scheelite-type BaWO4 [I41/a] by DFT-HSE06 → a-axis length 5.655 Å, lattice parameter c 12.73 Å, ρ_calc 6.283 g/cm^3, average nearest-neighbor distance 1.940 Å, minimum distance from W to its nearest neighbors 1.776 Å, longest W bond length in the first coordination shell 1.776 Å; vs measured: a = 5.6, c = 12.639 Å (H0_4 type, tetragonal, X-ray diffraction), density = 6.4 g/cm³ (tetragonal)
ordered Cd0.5Zn0.5S [P3m1], (0001)-plane biaxial strain: +1% by DFT-r2SCAN → a-axis length 4.005 Å, lattice parameter c 6.533 Å, ρ_calc 4.428 g/cm^3, average nearest-neighbor distance 2.394 Å, minimum distance from Zn to its nearest neighbors 2.328 Å, longest Zn bond length in the first coordination shell 2.412 Å
BaZrO3 (barium zirconate) [I4/mcm] by DFT-HSE06 → a-axis length 5.926 Å, lattice parameter c 8.387 Å, ρ_calc 6.236 g/cm^3, average nearest-neighbor distance 2.259 Å; vs measured: BaZrO3 (cubic, Pm-3m): density = 6.26 g/cm³ (theoretical (X-ray) density)
Li2SnGeSe3S [Cm], +1.6% biaxial strain in the (100) plane by DFT-r2SCAN → a-axis length 8.450 Å, unit-cell parameter b 9.773 Å, lattice parameter c 6.192 Å, ρ_calc 4.000 g/cm^3, average nearest-neighbor distance 2.415 Å, minimum distance from Ge to its nearest neighbors 2.258 Å
RhTeS2 [C2/m], (001)-plane biaxial strain: +1.6% by DFT-r2SCAN → a-axis length 6.291 Å, unit-cell parameter b 3.623 Å, lattice parameter c 7.882 Å, ρ_calc 5.639 g/cm^3, average nearest-neighbor distance 2.456 Å, minimum distance from Rh to its nearest neighbors 2.390 Å
Ag2GeSeTe2 [Cmc2_1] by DFT-r2SCAN → a-axis length 13.26 Å, unit-cell parameter b 7.535 Å, lattice parameter c 7.063 Å, ρ_calc 5.860 g/cm^3, average nearest-neighbor distance 2.560 Å, average distance from Ag to its 4 nearest neighbors 2.758 Å
ordered In0.4Al0.6N [R-3m] by DFT-r2SCAN → a-axis length 3.031 Å, lattice parameter c 37.67 Å, ρ_calc 6.327 g/cm^3, average nearest-neighbor distance 2.114 Å, minimum distance from N to its nearest neighbors 2.069 Å, longest N bond length in the first coordination shell 2.277 Å
Ge2Si [P-3m1], +1.5% biaxial strain in the (0001) plane by DFT-r2SCAN → a-axis length 4.012 Å, lattice parameter c 9.630 Å, ρ_calc 4.288 g/cm^3, average nearest-neighbor distance 2.422 Å, minimum distance from Ge to its nearest neighbors 2.407 Å, longest Ge bond length in the first coordination shell 2.458 Å
BaZnCO3F2 [P6_3/m] by DFT-r2SCAN → a-axis length 4.852 Å, lattice parameter c 9.816 Å, ρ_calc 4.990 g/cm^3, average nearest-neighbor distance 1.748 Å; vs measured: a = 4.852, c = 9.854 Å (diffraction)
Sr2CdO2Br2 [C2/m] by DFT-r2SCAN (remark: doubtful: two programs disagree under PBEsol) → a-axis length 12.22 Å, ⟨d_NN⟩ (Cd site, 2-fold coordination) 2.029 Å
MgTe (magnesium telluride) [F-43m], (111)-plane biaxial strain: -3% by DFT-r2SCAN → a-axis length 6.385 Å, ρ_calc 3.883 g/cm^3, average nearest-neighbor distance 2.759 Å, minimum distance from Te to its nearest neighbors 2.759 Å, longest Te bond length in the first coordination shell 2.787 Å, strain perpendicular to the (111) plane 2.344 %; vs measured: unstrained MgTe (wurtzite, P63mc): density = 3.85 g/cm³; unstrained MgTe (zincblende, F-43m): a = 6.42 Å
C2H6Zn [P2_1/c], pressure: 1 GPa by HSE06+D3 → a-axis length 3.824 Å, unit-cell parameter b 6.715 Å, lattice parameter c 7.250 Å, ρ_calc 1.950 g/cm^3, average nearest-neighbor distance 1.186 Å, minimum distance from Zn to its nearest neighbors 1.934 Å; vs measured: C2H6Zn (P21/c): a = 7.457 Å (single crystal, 150 K, single-crystal X-ray diffraction, on the paper's own axes)
BeSe (beryllium selenide) [P4/nmm] by HSE06+D3 → a-axis length 3.602 Å, lattice parameter c 5.757 Å, ρ_calc 3.913 g/cm^3, average nearest-neighbor distance 2.243 Å, average distance from Se to its 4 nearest neighbors 2.243 Å; vs measured: BeSe (sphalerite, F-43m): density = 4.315 g/cm³
intermetallic Hf2V3Co [R-3m], ε_[11-20] = -1%, uniaxial by DFT-r2SCAN → a-axis length 5.092 Å, lattice parameter c 12.41 Å, ρ_calc 10.23 g/cm^3, average nearest-neighbor distance 2.673 Å, minimum distance from V to its nearest neighbors 2.522 Å, longest V bond length in the first coordination shell 2.546 Å
SrCu2SiS3Se [P1], (001)-plane biaxial strain: +0.8% by DFT-r2SCAN → a-axis length 6.007 Å, unit-cell parameter b 6.041 Å, lattice parameter c 6.183 Å, ρ_calc 4.032 g/cm^3, average nearest-neighbor distance 2.304 Å, minimum distance from Se to its nearest neighbors 2.284 Å
intermetallic Au2AgCoIn2 [C2] by DFT-PBEsol (remark: not the ground state; doubtful) → a-axis length 9.092 Å